* MoIr2Co intermetallic [Cmcm]: SG4 N(E) within ~0.2 eV of E_F 0.857 states/eV per atom
* Fe2O3 [Ia-3]: SevenNet-0 (machine-learned potential) volume per atom 10.9 Å³/atom [measured: Fe2O3 (R-3c): volume 10.04 Å³/atom (diffraction)]
* vanadium silicide V7Si [I4/mmm]: r2SCAN a-axis lattice constant 4.218 Å, lattice parameter c 11.83 Å, mass density 6.071 g cm⁻³, average nearest-neighbor distance 2.558 Å
* chromium rhodium telluride CrRh2Te4 [C2/m], -3% (100) biaxial strain, out-of-plane dimension fixed: PBEsol magnetic moment 0.31 Bohr magnetons per atom
* barium aluminum zirconium oxide BaAl2Zr2O8 [P-3]: GW (G₀W₀@PBEsol) theoretical lowest direct band-gap energy E_dir 6.289 eV
* Nb11W intermetallic [Immm], under 10 GPa: r2SCAN+SOC N(E) within ~0.4 eV of E_F 1.219 states/eV per atom
* gold indium antimonide Au2In2Sb [P-3m1], +1% isotropic strain within the (0001) plane: PBEsol volume per atom 23.6 Å³/atom
* scandium oxide ScO2 [C2/m], -2.4% isotropic strain within the (001) plane: SevenNet-l3i5+D3(BJ) (machine-learned potential) strain-induced change in total energy 11.09 meV/atom, mean in-plane normal stress in the tension-positive convention -7.175 GPa
* SrMg6Al2 intermetallic [P4/mmm], -0.75% isotropic strain within the (001) plane: r2SCAN a-axis lattice constant 4.578 Å, lattice parameter c 10.33 Å, mass density 2.204 g cm⁻³, average nearest-neighbor distance 2.929 Å, minimum first-shell distance around Sr 3.488 Å, longest Sr–neighbour distance in the first coordination sphere 3.748 Å
* tetragonal SrSnO3 [I4/mcm], at 3 GPa: PBEsol (remark: doubtful) harmonic average of the effective mass of holes over crystal directions 1.939 mₑ
* yttrium iron cobalt germanide Y2FeCoGe4 [P1]: PBEsol N(E) within ~0.4 eV of E_F 0.559 states/eV per atom
* YPdAl5 intermetallic [P4/mmm], uniaxial strain ∥ [100]: +0.5%: r2SCAN volume per atom 18.3 Å³/atom
* KB2BiO6 [R-3]: SevenNet-0 (machine-learned potential) lowest zone-centre optic mode frequency (negative when imaginary) 97.77 cm-1
* Ni2Cu intermetallic [P2/m]: MACE-MPA-0 (machine-learned potential) volume per atom 11.2 Å³/atom
* InPS3Se [P1]: PBEsol static ε_r 10.1
* Nb5MoCo4 intermetallic [P4/mmm]: r2SCAN volume per atom 14.5 Å³/atom